{"compound": "AuNiSn2", "space_group": "No. 156", "method": "SevenNet-l3i5 (machine-learned potential)", "bulk modulus [GPa]": 90}
{"compound": "WMo5N6", "space_group": "No. 12", "system": "+1.5% shear deformation between [100] and [010]", "method": "PBE", "average distance from each atom to its closest neighbor [Å]": 2.164, "minimum first-shell coordination distance d_min of W [Å]": 2.157, "maximum first-shell W–neighbour separation r_max [Å]": 2.184}
{"compound": "HfTiAg", "space_group": "No. 107", "system": "(100) in-plane biaxial strain of -1%", "method": "PET-MAD-S 1.6 (machine-learned potential)", "mean atomic volume [Å^3/atom]": 18.6}
{"compound": "FePt2Ni", "space_group": "No. 123", "system": "(110) in-plane biaxial strain of +3%", "method": "MACE-MPA-0 (machine-learned potential)", "E_strain [meV atom⁻¹]": 27.41, "mean biaxial stress (tension positive) [GPa]": 10.52}
{"compound": "ThRu3Si2", "space_group": "No. 191", "method": "PBEsol", "electronic density of states near the Fermi level (within about 0.2 eV) [states/eV per atom]": 0.640}
{"compound": "ZrVN2", "space_group": "No. 25", "method": "r2SCAN", "electronic density of states near the Fermi level (within about 0.2 eV) [states/eV per atom]": 0.421, "average electron speed at the Fermi level [10⁵ m/s]": 2.625, "spin polarisation near the Fermi level [%]": -75.31, "max. atomic spin moment m_s [μB]": 0.630}
{"compound": "In5NAs4", "space_group": "No. 8", "method": "SevenNet-l3i5 (machine-learned potential)", "mean atomic volume [Å^3/atom]": 26.1}
{"compound": "WSb2", "space_group": "Fdd2", "system": "on the lattice of CrSb2", "method": "PBE", "electronic density of states near the Fermi level (within about 0.4 eV) [states/eV per atom]": 0.662}
{"compound": "ordered W0.5Mo0.5Te2", "system": "nanosheet, biaxially strained in plane by +1.6%", "method": "Stillinger-Weber (force field)", "remark": "without LO-TO splitting", "ω_max(Γ) [cm-1]": 316}
{"compound": "NiWO4", "space_group": "P2/c", "system": "+2.4% uniaxial strain along [100]", "method": "BLYP", "max. atomic spin moment m_s [μB]": 1.559, "experimental value": "NiWO4 (P2/c): ordered moment 2.25 μB (for Ni, by neutron diffraction, on a single crystal)"}
{"compound": "SbGa2AlN4", "space_group": "Pm", "method": "LDA", "average Sb-site bond length (4 nearest neighbors) [Å]": 2.231}
{"compound": "zinc telluride", "system": "(001) in-plane biaxial strain of +2%", "method": "MACE-MPA-0 (machine-learned potential)", "remark": "without LO-TO splitting", "ω_max(Γ) [cm-1]": 162, "experimental value": "unstrained ZnTe (zinc blende, F-43m): highest zone-centre phonon 177 cm⁻¹ (single crystal, 300 K, off-resonance Raman)"}
{"compound": "AlBN2", "space_group": "No. 156", "method": "AM05", "formation energy per atom [eV per atom]": -1.15}
{"compound": "MgGeSb2", "space_group": "No. 33", "method": "PBEsol", "calculated band gap [eV]": 0.37}
{"compound": "LuNbO4", "space_group": "P-4m2", "method": "LAK", "hole eff. mass (directional harmonic avg.) [m0]": 1.491}
{"compound": "PbBi2Se4", "system": "nanosheet, uniaxially strained in-plane by +2%, normal to a shortest lattice vector", "method": "PBEsol", "E_strain [meV atom⁻¹]": 2.023, "in-plane uniaxial stress (+ tensile, − compressive) [N/m]": 1.607}
{"compound": "ZrCrMo4N6", "space_group": "No. 156", "method": "PET-OMat-S (machine-learned potential)", "formation energy per atom [eV per atom]": -0.61}
{"compound": "In2GaAl3As6", "space_group": "No. 156", "method": "r2SCAN", "mean atomic volume [Å^3/atom]": 24.7}
{"compound": "RuMn3O8", "space_group": "No. 6", "method": "PBE", "remark": "not the ground state; doubtful", "electronic density of states near the Fermi level (within about 0.4 eV) [states/eV per atom]": 0.235, "spin polarisation near the Fermi level [%]": 35.96, "max. atomic spin moment m_s [μB]": 2.782}
{"compound": "SnSiGe2", "space_group": "Pmm2", "system": "at 1 GPa", "method": "PBE", "remark": "doubtful; without LO-TO splitting", "ω_max(Γ) [cm-1]": 342}
{"compound": "Mo3ReS8", "space_group": "No. 187", "system": "under an applied pressure of 1.5 GPa", "method": "GFN1-xTB (tight binding)", "remark": "doubtful: it relaxed to a cell whose proportions differ from the given one's by over 8%", "mean atomic volume [Å^3/atom]": 17.3}
{"compound": "YSc3Al2N6", "space_group": "No. 5", "system": "(001) in-plane biaxial strain of +2%", "method": "r2SCAN", "hole eff. mass (directional harmonic avg.) [m0]": 0.419, "E_strain [meV atom⁻¹]": 13.26, "mean biaxial stress (tension positive) [GPa]": 9.306}
{"compound": "ScGaO3", "space_group": "No. 8", "method": "LDA", "remark": "doubtful", "hole eff. mass (directional harmonic avg.) [m0]": 1.978}
{"compound": "ordered Hf0.5Zr0.5O2", "space_group": "No. 65", "method": "mBJ", "calculated band gap [eV]": 4.61}